Computed values

* In3P2As [Imm2], +4.5% uniaxial strain along [100]: HSE06 hybrid DFT theoretical smallest direct gap 0.583 eV
* In2AlP2As [P3m1], on the lattice of Ga2AlP2As: PBE0@PBE theoretical smallest direct gap 2.738 eV
* trigonal ordered SnS1.5Se0.5 [P3m1], -0.5% isotropic strain within the (0001) plane: GW (G0W0 from LDA) theoretical smallest direct gap 1.489 eV
* trigonal HfSi3C4 [P3m1], pressure: 20 GPa: LAK theoretical smallest direct gap 1.737 eV
* WMoSTe2Se [Pmn21], +3.6% biaxial strain in the (010) plane: PBE+D3(BJ) theoretical smallest direct gap 0.656 eV
* tetragonal MgLaLuS4 [I4mm]: HSE06@PBE theoretical smallest direct gap 3.082 eV
* ordered W0.5Mo0.5Se2, sheet, +2.25% in-plane uniaxial strain perpendicular to the shortest lattice vector: HSEsol theoretical smallest direct gap 1.891 eV
* trigonal Ba3ZrSn2O9 [P-3m1]: DFT (PBE) theoretical smallest direct gap 2.709 eV
* tetragonal ordered In0.5Al0.5P [P-4m2], +2% biaxial strain parallel to (001), zero out-of-plane strain: rVV10 theoretical smallest direct gap 1.116 eV [expt.: In0.5Al0.5P (alloy, F-43m): smallest direct gap = 2.69 eV (film, 5 K)]
* rhombohedral Ga2CS [R3m], ε_[0001] = +1%, uniaxial: HSE06@PBE theoretical smallest direct gap 2.013 eV
* monoclinic Tl2ZnHfS4 [C2/m]: HSE06 hybrid DFT theoretical smallest direct gap 2.139 eV
* Sr2PbTiO6 [P4/mmm]: SCAN theoretical smallest direct gap 1.555 eV
* Pb2ZrSiO6 [Amm2]: HSE06@PBE theoretical smallest direct gap 3.279 eV
* monoclinic LuScTa2O8 [P2], ε_[001] = -3%, uniaxial: DFT (PBE) theoretical smallest direct gap 4.177 eV
* monoclinic germanium dioxide [C2/m], using the TiO2 cell parameters: HSE03 theoretical smallest direct gap 2.223 eV [expt.: unstrained GeO2 (rutile, P42/mnm): band gap = 4.68 eV (10 K, optical absorption)]
* rhombohedral ordered ZnSn0.5Ge0.5O3 [R3]: HSEsol theoretical smallest direct gap 2.824 eV
* SnGeC14 [P-4m2], at 16 GPa: GFN1-xTB (tight binding) theoretical smallest direct gap 3.770 eV
* orthorhombic antimony trioxide [Pccn]: B3LYP theoretical smallest direct gap 3.423 eV [expt.: optical gap = 3.3 eV (orthorhombic)]
* high quartz (silica): DFT (PBEsol) theoretical smallest direct gap 5.700 eV [expt.: SiO2 (P42/mnm): optical gap = 8.75 eV (single crystal, 290 K, optical absorption threshold)]
* trigonal CdBeSSe [P3m1]: RPBE+U theoretical smallest direct gap 1.116 eV
* tetragonal Zn2HgTe3 [I-4m2]: HSE06@PBE theoretical smallest direct gap 1.266 eV
* tetragonal NaCuS [P4/nmm], using the NaCuSe cell parameters: DFT-LDA (remark: doubtful: the gap is so narrow that the bands may be crossed or inverted) theoretical smallest direct gap 0.045 eV
* hexagonal CsBa2AsCl2 [P-6m2]: HSE06@PBE theoretical smallest direct gap 1.677 eV
* trigonal Ga3PAs2 [P3m1], pressure: 2 GPa: DFT-LDA theoretical smallest direct gap 0.559 eV